{"formula": "wurtzite InN", "sg": "P63mc", "case": "+2.25% shear strain between [11-20] and [0001]", "experiment": "InN (F-43m): highest zone-centre phonon = 457 cm⁻¹ (film, Raman scattering)", "xc": "r2SCAN+D3(BJ)", "remark": "without LO-TO splitting", "highest Γ-point phonon frequency [1/cm]": 581}
{"formula": "α-Ti", "xc": "DFT-LDA", "remark": "without LO-TO splitting", "highest Γ-point phonon frequency [1/cm]": 207}
{"formula": "PbHfO2S", "sg": "P4/mmm", "case": "at 9 GPa", "xc": "GGA-PBE", "remark": "without LO-TO splitting", "highest Γ-point phonon frequency [1/cm]": 534}
{"formula": "Bi3AlN4", "sg": "P-43m", "xc": "revPBE", "remark": "without LO-TO splitting", "highest Γ-point phonon frequency [1/cm]": 506}
{"formula": "orthorhombic HInO2", "sg": "Pmn2_1, orthorhombic", "case": "ε_biax = -1.2% in the (001) plane", "xc": "GGA-PBE", "remark": "without LO-TO splitting", "highest Γ-point phonon frequency [1/cm]": 2306}
{"formula": "tetragonal Bi2OSBr2", "sg": "P-4m2, tetragonal", "xc": "r2SCAN+D4", "remark": "without LO-TO splitting", "highest Γ-point phonon frequency [1/cm]": 359}
{"formula": "tetragonal LaSi2TaO8", "sg": "I-4m2, tetragonal", "xc": "GGA-PBEsol", "remark": "without LO-TO splitting", "highest Γ-point phonon frequency [1/cm]": 1029}
{"formula": "orthorhombic LaTaO4", "sg": "Pmn2_1, orthorhombic", "experiment": "LaTaO4 (P21/c): highest zone-centre phonon = 832 cm⁻¹ (polycrystal, 97.5% dense, infrared reflectivity fit)", "xc": "SevenNet-0 (machine-learned potential)", "remark": "without LO-TO splitting", "highest Γ-point phonon frequency [1/cm]": 907}
{"formula": "trigonal SiGe", "sg": "P3m1, trigonal", "case": "under biaxial strain of +3% in the (0001) plane, other dimensions fixed", "experiment": "Si0.5Ge0.5 (diamond-type random alloy, Fd-3m): highest zone-centre phonon = 490 cm⁻¹ (film, 300 K, Raman scattering)", "xc": "Tersoff (force field)", "remark": "without LO-TO splitting", "highest Γ-point phonon frequency [1/cm]": 478}
{"formula": "Sn2STe", "case": "sheet", "xc": "GGA-PBE", "remark": "without LO-TO splitting", "highest Γ-point phonon frequency [1/cm]": 271}
{"formula": "TiN", "case": "ε_biax = -1.5% in the (001) plane", "xc": "PET-OMat-S (machine-learned potential)", "remark": "without LO-TO splitting", "highest Γ-point phonon frequency [1/cm]": 531}
{"formula": "Al3PAsSb", "sg": "Imm2", "xc": "rev-vdW-DF2", "remark": "without LO-TO splitting", "highest Γ-point phonon frequency [1/cm]": 397}
{"formula": "GeS", "case": "sheet, -0.5% in-plane biaxial strain", "xc": "PET-OMat-S (machine-learned potential)", "remark": "without LO-TO splitting", "highest Γ-point phonon frequency [1/cm]": 328}
{"formula": "monoclinic CrTiRu2O8", "sg": "P2/m, monoclinic", "xc": "PET-MAD-S 1.6 (machine-learned potential)", "remark": "without LO-TO splitting", "highest Γ-point phonon frequency [1/cm]": 774}
{"formula": "InGaAlP3", "sg": "P3m1", "xc": "PET-OMAD-S (machine-learned potential)", "remark": "without LO-TO splitting", "highest Γ-point phonon frequency [1/cm]": 426}
{"formula": "In2PAs", "sg": "P3m1", "xc": "PET-OMAD-S (machine-learned potential)", "remark": "without LO-TO splitting", "highest Γ-point phonon frequency [1/cm]": 297}
{"formula": "tetragonal PbZnTe2", "sg": "I4/mcm, tetragonal", "xc": "PET-OMAD-S (machine-learned potential)", "remark": "doubtful; without LO-TO splitting", "highest Γ-point phonon frequency [1/cm]": 98}
{"formula": "orthorhombic TiSi", "sg": "Cmmm, orthorhombic", "xc": "r²SCAN", "remark": "without LO-TO splitting", "highest Γ-point phonon frequency [1/cm]": 366}
{"formula": "tetragonal MnCo3", "sg": "P4/mmm, tetragonal", "xc": "PET-OMat-S (machine-learned potential)", "remark": "without LO-TO splitting", "highest Γ-point phonon frequency [1/cm]": 260}
{"formula": "rhombohedral GeTe", "case": "ε_biax = +0.8% in the (11-20) plane", "experiment": "unstrained GeTe (rhombohedral, R3m): highest zone-centre phonon = 122 cm⁻¹ (A1 mode, Raman)", "xc": "PET-OMat-S (machine-learned potential)", "remark": "without LO-TO splitting", "highest Γ-point phonon frequency [1/cm]": 150}
{"formula": "tetragonal RuCoAl2", "sg": "P4/mmm, tetragonal", "xc": "GGA-PBEsol", "remark": "without LO-TO splitting", "highest Γ-point phonon frequency [1/cm]": 387}
{"formula": "trigonal AgLiClBr", "sg": "P3m1, trigonal", "xc": "GGA-PBE", "remark": "without LO-TO splitting", "highest Γ-point phonon frequency [1/cm]": 272}
{"formula": "orthorhombic TaVN2", "sg": "Pmm2, orthorhombic", "xc": "GGA-PBEsol", "remark": "without LO-TO splitting", "highest Γ-point phonon frequency [1/cm]": 647}
{"formula": "CdGa2S4", "sg": "Fd-3m", "case": "on the lattice of CdAl2S4", "experiment": "unstrained CdGa2S4 (I-4): highest zone-centre phonon = 363 cm⁻¹ (single crystal, room-temperature Raman)", "xc": "GGA-PBEsol", "remark": "without LO-TO splitting", "highest Γ-point phonon frequency [1/cm]": 410}
{"formula": "tetragonal Zr2CN", "sg": "P4/mmm, tetragonal", "case": "+1.5% [001] uniaxial strain", "xc": "GGA-PBE", "remark": "without LO-TO splitting", "highest Γ-point phonon frequency [1/cm]": 507}
{"formula": "beta-Mg2Si", "case": "at the lattice parameters of Mg2Ge", "experiment": "unstrained Mg2Si (Fm-3m): highest zone-centre phonon = 266.9 cm⁻¹ (300 K, infrared-active TO mode)", "xc": "MS2", "remark": "without LO-TO splitting", "highest Γ-point phonon frequency [1/cm]": 271}
{"formula": "trigonal PtSeTe", "sg": "P3m1, trigonal", "xc": "vdW-DF2", "remark": "doubtful: it relaxed to a cell whose proportions differ from the given one's by over 8%; without LO-TO splitting", "highest Γ-point phonon frequency [1/cm]": 172}
{"formula": "rhombohedral CsKH6GeO6", "sg": "R3, rhombohedral", "xc": "SevenNet-0 (machine-learned potential)", "remark": "without LO-TO splitting", "highest Γ-point phonon frequency [1/cm]": 3556}
{"formula": "rhombohedral AuInO2", "sg": "R-3m, rhombohedral", "xc": "MACE-MPA-0 (machine-learned potential)", "remark": "without LO-TO splitting", "highest Γ-point phonon frequency [1/cm]": 532}
{"formula": "B2 NiAl", "sg": "Pm-3m, cubic", "xc": "GGA-PBE", "remark": "without LO-TO splitting", "highest Γ-point phonon frequency [1/cm]": 290}
{"formula": "monoclinic Ge3SiO8", "sg": "C2, monoclinic", "case": "ε_biax = -0.8% in the (010) plane", "xc": "GGA-PBE", "remark": "without LO-TO splitting", "highest Γ-point phonon frequency [1/cm]": 1026}
{"formula": "tetragonal TiHfCN", "sg": "P4/mmm, tetragonal", "xc": "GGA-PBE", "remark": "without LO-TO splitting", "highest Γ-point phonon frequency [1/cm]": 620}